First-principles data

r2SCAN gives tetragonal BaLa2PtO5 (No. 127) a theoretical density of 8.08 g/cm^3, an energy relative to the most stable decomposition products of -42 meV per atom and an energy of cohesion of 6.21 eV/atom.
PBEsol, harmonic gives LiLuSi2O6 (C2/c) a PBEsol frequency of the lowest zone-center optical mode (imaginary given as negative) of 67 cm⁻¹, a highest Γ-point phonon frequency without LO-TO splitting (PBEsol) of 1029 cm⁻¹, a lowest cell-doubling zone-boundary phonon frequency from PBEsol (imaginary frequencies given as negative) of 35 cm⁻¹, a most negative phonon frequency (PBEsol, 0 if no imaginary modes) of 0 cm⁻¹, a maximum phonon frequency (PBEsol) of 1118 cm⁻¹ and a mean vibrational frequency calculated with the PBEsol functional of 456 cm⁻¹.
PBE gives orthorhombic Ba2YInSe5 (No. 36) a theoretical density of 5.24 g/cm^3, an energy relative to the most stable decomposition products of -2 meV per atom and an energy of cohesion of 4.25 eV/atom.
r2SCAN+rVV10 gives rhombohedral W3AsTe5 (No. 166) a theoretical density of 9.49 g/cm^3, an energy relative to the most stable decomposition products of 39 meV per atom and an energy of cohesion of 4.60 eV/atom.
r2SCAN+rVV10 predicts that BeNiI (P4/nmm) has a calculated VBM–CBM gap of 0.00 eV.
r2SCAN predicts that rhombohedral Rh3PdSi4 (No. 146) has a bulk modulus B_0 of 229 GPa.
r2SCAN+U+rVV10 gives cubic RbFe2Cl6 (No. 225) a theoretical density of 2.98 g/cm^3 and an energy relative to the most stable decomposition products of 98 meV per atom.
PBE gives tetragonal dysprosium chromate (No. 141) a rigidity modulus of 46.4 GPa and an elastic modulus of 124 GPa.
PBE predicts that La5SbSe4 (I4/mmm) has a ΔH_f of -1.83 eV/atom.
r2SCAN predicts that trigonal LiLuZnP2 (No. 156) has a rigidity modulus of 63 GPa and an elastic modulus of 150 GPa.
r2SCAN predicts that hexagonal TiTaSi4 (No. 180) has a ΔH_f of -0.51 eV/atom.
PBE predicts that zinc-blende indium arsenide has a cell volume per atom of 29.6 Å³ per atom. Experiment gives InAs (F-43m) a volume of 27.79 Å³/atom (diffraction).
r2SCAN predicts that orthorhombic Mg2SiN3 (No. 36) has a calculated VBM–CBM gap of 0.00 eV.
r2SCAN+U+rVV10 predicts that orthorhombic Fe2V3O8 (No. 36) has a cell volume per atom of 10.6 Å³ per atom.
r2SCAN gives orthorhombic Sr2Ir2Zn (No. 71) a magnetic moment of 0.00 Bohr magnetons per atom.
r2SCAN+rVV10 gives CsMnI3 (Pm-3m) a magnetic moment of 0.00 Bohr magnetons per atom.
r2SCAN gives BaRh3PbBi (P-6m2) a theoretical density of 10.63 g/cm^3, an energy relative to the most stable decomposition products of 89 meV per atom, an energy of cohesion of 4.24 eV/atom and an electronic DOS g(E_F) of 0.30 per eV per atom.
r2SCAN gives ZrTiSi (I4/mmm) a calculated VBM–CBM gap of 0.00 eV.
r2SCAN+rVV10 gives rhombohedral niobium ditelluride (No. 166) a ΔH_f of -0.51 eV/atom.
r2SCAN+U predicts that monoclinic titanium(III) oxide (No. 15) has a theoretical density of 4.40 g/cm^3. Experimentally, Ti2O3 (trigonal, R-3c) has a density of 4.6 g/cm³.
the RPA on the volume (on PBEsol's orbitals) gives monoclinic RaSrAt4 (No. 6) a RPA equilibrium volume of 49.37 Å³ per atom.
PBE gives monoclinic Li3(BF4)F2 (No. 11) a cell volume per atom of 10.0 Å³ per atom.
r2SCAN gives rhombohedral GdRh3 (No. 166) a maximum local magnetic moment of 7.08 μB, a saturation magnetization of 1.16 T, an absolute DOS spin polarization at E_F of 8 % and an energetic preference for ferromagnetism over the lowest-lying alternative ordering of 7 meV per magnetic atom.
r2SCAN gives RbSbF6 (R-3) a cell volume per atom of 16.1 Å³ per atom.